How well do first-principles methods describe C12H10Dy2O16 (P-1)?

### Volume
| source | value | notes |
|---|---|---|
| r2SCAN+rVV10 | 9.79 Å³/atom | calculated |
| measured | 10.23 Å³/atom | 293 K, diffraction |